We ran PBEsol+D3 on ordered Mg<sub>0.5</sub>Cd<sub>0.5</sub>Te (P3m1) and found that its volume per atom is 32.6 Å³ per atom.
We ran r2SCAN meta-GGA on ordered Hf<sub>0.5</sub>Zr<sub>0.25</sub>Ti<sub>0.25</sub>O<sub>2</sub> (P-42m) and found that its volume per atom is 10.7 Å³ per atom.
When antifluorite K<sub>2</sub>Se is calculated with PET-OMAD-S (machine-learned potential), the volume per atom is 36.8 Å³ per atom. In the lab, it shows a volume of 37.69 Å³/atom (diffraction).
We ran DFT (PBE) on ordered Ga<sub>0.5</sub>Al<sub>0.5</sub>Sb (R3m) and found that its volume per atom is 30.5 Å³ per atom.
We ran PET-MAD-S 1.6 (machine-learned potential) on ilmenite-type NaBiO<sub>3</sub> (pressure: 1.5 GPa) and found that its volume per atom is 14.0 Å³ per atom. In experiments on NaBiO3 (R-3) at ambient pressure, the volume is 14.30 Å³/atom (diffraction).
We ran PET-OMat-S (machine-learned potential) on ErVO<sub>4</sub> (I-4m2) and found that its volume per atom is 13.6 Å³ per atom. When ErVO4 (I41/amd) is measured, the volume is 13.17 Å³/atom (diffraction).
We ran DFT (PBE) on W<sub>2</sub>NbCN<sub>2</sub> (Cm) (Cm-type order, 67% pairs of dissimilar atoms) and found that its volume per atom is 11.3 Å³ per atom.
We ran r2SCAN meta-GGA on NbWAl<sub>10</sub> (P312) (biaxial ε<sub>∥</sub> = +2%, (0001) plane) and found that its volume per atom is 16.0 Å³ per atom.
When Ba<sub>2</sub>ZrPbO<sub>6</sub> (P4/mmm) (uniaxially strained by +1% along [110]) is calculated with PET-OMat-S+D3(BJ) (machine-learned potential), the volume per atom is 15.6 Å³ per atom.
When Ce<sub>2</sub>ZrO<sub>6</sub> (Immm) is calculated with DFT (PBE), the volume per atom is 12.8 Å³ per atom.
When ReO3-type WO<sub>3</sub> is calculated with rVV10, the volume per atom is 14.3 Å³ per atom. When WO3 (P21/c) is measured, the volume is 13.24 Å³/atom (diffraction).
We ran r2SCAN meta-GGA on Y<sub>2</sub>PF<sub>3</sub> (Cmmm) and found that its volume per atom is 23.9 Å³ per atom.
When spinel Ni<sub>3</sub>O<sub>4</sub> is calculated with PET-OMat-S (machine-learned potential), the volume per atom is 10.3 Å³ per atom.
When ordered Cd<sub>0.4</sub>Zn<sub>0.6</sub>S<sub>0.8</sub>Se<sub>0.2</sub> (R3m) is calculated with DFT (PBE), the volume per atom is 23.2 Å³ per atom.
We ran DFT (PBEsol) on TaRuS<sub>4</sub> (P2<sub>1</sub>/c) (pressure: 5 GPa) and found that its volume per atom is 15.9 Å³ per atom.
When ordered MgSn<sub>0.5</sub>Ge<sub>0.5</sub>O<sub>3</sub> (R3) (biaxial ε<sub>∥</sub> = +1%, (0001) plane) is calculated with rigid-ion Morse (force field), the volume per atom is 10.8 Å³ per atom.
We ran CHGNet 0.3.0 (machine-learned potential) on ZrSi3O8 (Fmm2) (+3% biaxial strain in the (100) plane) and found that its volume per atom is 21.5 Å³ per atom.
When ScSbSeTe<sub>2</sub> (P2<sub>1</sub>/m) is calculated with PET-OMAD-S+D3(BJ) (machine-learned potential), the volume per atom is 27.0 Å³ per atom.
We ran PBE+D3(BJ) on Hf2ZrS6 (C2/m) (+1% biaxial strain in the (001) plane) and found that its volume per atom is 22.0 Å³ per atom.
When fluorite CdF2 (Fm-3m) is calculated with DFT-LDA, the volume per atom is 12.5 Å³ per atom. Experiment gives it a volume of 13.03 Å³/atom (diffraction).
We ran PET-OMAD-S (machine-learned potential) on ScGeSbTe<sub>4</sub> (I-4m2) (biaxial ε<sub>∥</sub> = +0.75%, (001) plane) and found that its volume per atom is 29.8 Å³ per atom.
We ran MACE-MPA-0 (machine-learned potential) on L12 FePd<sub>3</sub> (biaxial ε<sub>∥</sub> = +0.8%, (110) plane) and found that its volume per atom is 15.0 Å³ per atom.
We ran MACE-MPA-0 (machine-learned potential) on SrPbHf<sub>2</sub>O<sub>6</sub> (Amm2) and found that its volume per atom is 14.3 Å³ per atom.
When ordered CdS<sub>0.5</sub>Te<sub>0.5</sub> (P3m1) is calculated with r2SCAN meta-GGA, the volume per atom is 30.2 Å³ per atom.